DFT results

1. Fe2P (I4/mcm): HSE06 (remark: doubtful) volume 12.6 Å³ per atom [expt.: Fe2P (P-62m): volume 11.46 Å³/atom (295 K, diffraction)]
2. ScAg2CsP2O8 (#164): r2SCAN volume 13.8 Å³ per atom
3. Cu2MgSiS2Se2 (#42): PET-OMAD-S (machine-learned potential) volume 19.8 Å³ per atom
4. CsCl-type potassium hydride (#221), -2.4% biaxial strain in the (001) plane: PBEsol volume 17.7 Å³ per atom [expt.: unstrained KH (Fm-3m): volume 23.15 Å³/atom (diffraction)]
5. In4P2AsSb (#156), -1% biaxial strain in the (0001) plane: WC volume 27.7 Å³ per atom
6. ZnPt2Rh (#65): PET-OMat-S (machine-learned potential) volume 14.7 Å³ per atom
7. SrMg4O5 (C2/m): PBEsol volume 11.1 Å³ per atom
8. PdV5 (#123): HSE06 volume 13.3 Å³ per atom
9. TaBiSrBaO6 (#8): MACE-MPA-0 (machine-learned potential) volume 15.8 Å³ per atom
10. Ga4GeP2Se (I-42m): HSE06 volume 22.1 Å³ per atom
11. CuNb2 (#140): TM volume 15.9 Å³ per atom
12. GaMoHf (#129): PBEsol volume 17.0 Å³ per atom
13. Cu4FeS4 (#121), +3% uniaxial strain along [001]: PBEsol volume 16.2 Å³ per atom
14. Sn3Ti2S10 (#164): MACE-MPA-0+D3(BJ) (machine-learned potential) volume 20.7 Å³ per atom
15. tin diselenide (SnSe2) (#60): MACE-MPA-0 (machine-learned potential) volume 27.1 Å³ per atom [expt.: SnSe2 (P-3m1): volume 25.74 Å³/atom (diffraction)]
16. rutile SnO2 (P42/mnm), +0.8% uniaxial strain along [110]: rigid-ion Morse (force field) volume 12.0 Å³ per atom [expt.: unstrained SnO2 (P42/mnm): volume 11.97 Å³/atom (diffraction)]